First-principles data

formula	space group	case	theory	remark	result	expt.
gamma-zirconium monohydride	-	-	DFT (r2SCAN)	-	V/N 13.1 A^3/atom	volume = 13.01 Å³/atom (diffraction)
K4Li2AsP	Amm2	+1.5% biaxial strain in the (001) plane	DFT (PBE)	-	average in-plane stress (σ<sub>xx</sub> + σ<sub>yy</sub>)/2 (tensile > 0) 0.463 GPa	-
trigonal Bi<sub>3</sub>SeTe<sub>2</sub>	P3m1	-	PET-MAD-S 1.6+D3(BJ) (machine-learned potential)	-	enthalpy of formation -0.29 eV atom⁻¹	-
rhombohedral CdCl<sub>6</sub>Cu<sub>2</sub>Mn	R3	-	DFT (PBEsol)	-	net magnetization 0.50 μ_B/atom	-
YBiAl2O6	I-42m	-	DFT (PBEsol)	-	calculated smallest direct gap 2.623 eV	-
monoclinic MgN<sub>4</sub>Si<sub>2</sub>Zn	P2<sub>1</sub>	-3% uniaxial strain along [001]	DFT (PBE)	-	unit-cell edge length a 5.344 Å; b-axis length 5.091 Å; lattice parameter c 6.205 Å; volumetric mass density 3.972 g/cm³; mean nearest-neighbor separation 1.821 Å; min. Si–1NN distance 1.735 Å	-
rhombohedral ordered PbTe<sub>0.5</sub>S<sub>0.5</sub>	R-3m	+1.5% biaxial strain in the (0001) plane	DFT (r2SCAN)	without LO-TO splitting	highest phonon wavenumber at q = 0 (without LO–TO splitting) 163 cm^-1	-
Ti4W3IrSi8	Pm	+1% uniaxial strain along [010]	PET-MAD-S 1.6 (machine-learned potential)	doubtful: it relaxed to a cell whose proportions differ from the given one's by over 8%	strain-induced change in total energy 0.364 meV per atom; uniaxial stress σ (positive in tension) 0.692 GPa	-